Simulation summary

When monoclinic ScBiO$_3$ (Cc) (-3% biaxial strain parallel to (001)) is calculated with HSE06 hybrid DFT, the theoretical smallest direct gap is 4.044 eV, the energy relative to the unstrained cell is 13.45 meV/atom and the mean in-plane stress, positive in tension is -5.449 GPa. When cubic AlN (aluminium nitride) (F$\bar{4}$3m) is calculated with LDA (VWN), the theoretical band gap is 3.24 eV. As measured, it has a band gap of 5.34 eV (zinc blende, indirect). We ran r2SCAN meta-GGA on In2O3 (R-3) (+1.5% shear strain between [11-20] and [1-100]) (remark: without LO-TO splitting) and found that its highest zone-center phonon frequency is 611 cm⁻¹. In the lab, unstrained In2O3 (cubic bixbyite, Ia-3) shows a highest zone-centre phonon of 636.2 cm⁻¹ (single crystal, 10 K, Raman spectroscopy). We ran PET-OMAD-S (machine-learned potential) on tetragonal TaPd (P4/nmm) and found that its shear modulus (Hill average) is 57.76 GPa, its Young's modulus (Hill average) is 158.9 GPa, its elastic constant C11 is 257.3 GPa, its elastic constant C12 is 239.9 GPa, its elastic constant C13 is 157.3 GPa and its elastic constant C33 is 295.7 GPa. We ran DFT (PBEsol) on loellingite iron diarsenide (at a pressure of 2 GPa) (remark: without LO-TO splitting) and found that its highest zone-center phonon frequency is 350 cm⁻¹. When monoclinic NaAg$_3$Br$_3$I (Cm) is calculated with DFT (PBEsol), the formation energy is -0.66 eV per atom. We ran EAM (force field) on TiAg2 (P4/nmm) and found that its elastic constant C44 is 47.57 GPa, its Poisson's ratio (Hill average) is 0.363, its longitudinal speed of sound in a polycrystal is 4.049 km/s, its transverse speed of sound in a polycrystal is 1.878 km/s and its elastic Debye temperature is 242.5 K. We ran OFR2 on tetragonal Zr$_4$AuZn$_3$ (P4/mmm) and found that its density of states within about 0.2 eV of the Fermi level is 0.636 states/eV per atom. When orthorhombic ZrGe$_2$C$_3$ (Imm2) is calculated with vdW-DF2 (remark: doubtful: it includes the strain energy of another functional's geometry), the formation energy is 0.36 eV per atom. We ran GW (G0W0 from HSE06) on bulk Janus 3R-MoSSe (+1.5% biaxial strain parallel to (0001), zero out-of-plane strain) (remark: doubtful: the step to a band edge, which was taken from another method's bands, may not hold here) and found that its theoretical band gap is 1.23 eV. Experiment gives MoSSe (P3m1) an optical gap of 1.78 eV (film, 1 layer, 0 K, photoluminescence of the neutral exciton). When rhombohedral SrMgCu$_2$ (R3m) (lattice parameters set to SrMgZn$_2$ values) is calculated with r2SCAN meta-GGA, the density of states within about 0.2 eV of the Fermi level is 0.481 states/eV per atom, the mean Fermi velocity is 6.486 10⁵ m/s, the Drude plasma energy (mean over directions) is 5.188 eV, the Drude plasma energy (in the basal plane) is 5.821 eV, the resistivity times mean free path, ρλ (mean over directions) is 14.32 10⁻¹⁶ Ω m² and the resistivity times mean free path, ρλ (in the basal plane) is 12.07 10⁻¹⁶ Ω m². When trigonal IrPt$_2$Al$_2$ (P$\bar{3}$m1) (at a pressure of 5 GPa) is calculated with r2SCAN meta-GGA, the volume is 14.8 Å³ per atom. We ran r2SCAN meta-GGA on trigonal RaCd$_2$P$_2$ (P$\bar{3}$m1) and found that its lowest optical phonon at the zone centre (negative if imaginary) is 67.11 cm⁻¹. When CuAlTe2 (P-4m2) is calculated with DFT (PBEsol) (remark: without LO-TO splitting), the highest zone-center phonon frequency is 344 cm⁻¹. We ran PET-OMat-S+D3(BJ) (machine-learned potential) on rhombohedral HfS$_2$ (hafnium disulphide) (R$\bar{3}$m) and found that its mean lattice thermal conductivity at 300 K is 10.69 W/(m K), its lattice thermal conductivity across the c axis at 300 K is 14.57 W/(m K), its lattice thermal conductivity along the c axis at 300 K is 2.931 W/(m K) and its mean lattice thermal conductivity at 300 K with a single isotope of each element is 10.75 W/(m K). When hexagonal LaPtTe (P$\bar{6}$m2) is calculated with PET-OMat-S (machine-learned potential), the shear modulus (Hill average) is 27.99 GPa, the Young's modulus (Hill average) is 75.50 GPa, the elastic constant C11 is 140.2 GPa, the elastic constant C12 is 98.63 GPa, the elastic constant C13 is 50.25 GPa and the elastic constant C33 is 102.1 GPa. When Ge2SiN4 (Imma) (-0.75% biaxial strain in the (001) plane) is calculated with DFT (PBEsol), the volume is 9.3 Å³ per atom. We ran r2SCAN meta-GGA on orthorhombic TiTaN$_2$ (Pmmn) (lattice parameters set to TiMoN$_2$ values) and found that its electron-phonon coupling constant λ is 0.429 and its electrons' mean free path at 300 K is 5.824 nm. When rhombohedral LiFeF$_6$ (R$\bar{3}$) is calculated with DFT (PBEsol), the volume is 11.9 Å³ per atom. We ran AM05 on zinc-blende cadmium(II) selenide (+2% biaxial strain parallel to (110), zero out-of-plane strain) and found that its energy relative to the unstrained cell is 8.197 meV/atom and its mean in-plane stress, positive in tension is 2.156 GPa. When hexagonal ScAuO$_2$ (P6$_3$/mmc) is calculated with PBEsol+U, the lowest optical phonon at the zone centre (negative if imaginary) is 46.61 cm⁻¹, the mean electronic relative permittivity is 7.699, the long-wavelength refractive index (mean over directions) is 2.775 and the birefringence (extraordinary less ordinary index) is -0.347. We ran DFT-LDA on tetragonal SrTiN$_2$ (P4/nmm) and found that its formation energy is -1.99 eV per atom. We ran PBEsol+D3 on zinc-blende gallium(III) arsenide (F$\bar{4}$3m) and found that its theoretical band gap is 0.52 eV. As measured, GaAs (F-43m) has a band gap of 1.42 eV (zincblende, 298 K). When tetragonal Au$_2$AgZn (P4/mmm) is calculated with r2SCAN meta-GGA, the density of states within about 0.2 eV of the Fermi level is 0.253 states/eV per atom, the mean Fermi velocity is 12.05 10⁵ m/s, the Drude plasma energy (mean over directions) is 8.616 eV, the Drude plasma energy (in the basal plane) is 8.952 eV, the Drude plasma energy (along c) is 7.901 eV and the resistivity times mean free path, ρλ (mean over directions) is 9.066 10⁻¹⁶ Ω m².